Simulation summary

MgY3C (space group Pm-3m) was studied in PET-OMAD-S (machine-learned potential), where its vL (polycrystal) equals 5.493 km/s, its S-wave velocity of the polycrystalline material equals 3.283 km/s and its elastic Debye temperature θD equals 376.2 K.

Within SevenNet-0 (machine-learned potential), Sr3AlO (space group Pm-3m) is found to have a vL (polycrystal) of 4.331 km/s, a S-wave velocity of the polycrystalline material of 2.444 km/s and an elastic Debye temperature θD of 266.5 K.

Ti3Si3Mo2Ru4 (space group I4/mmm) was studied in DFT (PBEsol), where its vL (polycrystal) equals 6.751 km/s, its S-wave velocity of the polycrystalline material equals 3.500 km/s and its elastic Debye temperature θD equals 489.1 K.

gallium nitride (space group P4_2/mnm) was studied in r2SCAN meta-GGA, where its vL (polycrystal) equals 7.228 km/s, its S-wave velocity of the polycrystalline material equals 3.913 km/s and its elastic Debye temperature θD equals 568.5 K. As measured, GaN (P63mc) has a longitudinal speed of sound of 7.8 km/s (from the single-crystal elastic constants) and a transverse speed of sound of 4.444 km/s (single crystal, average of measured single-crystal elastic constants). As measured, GaN (wurtzite, P63mc) has a Debye temperature of 600 K.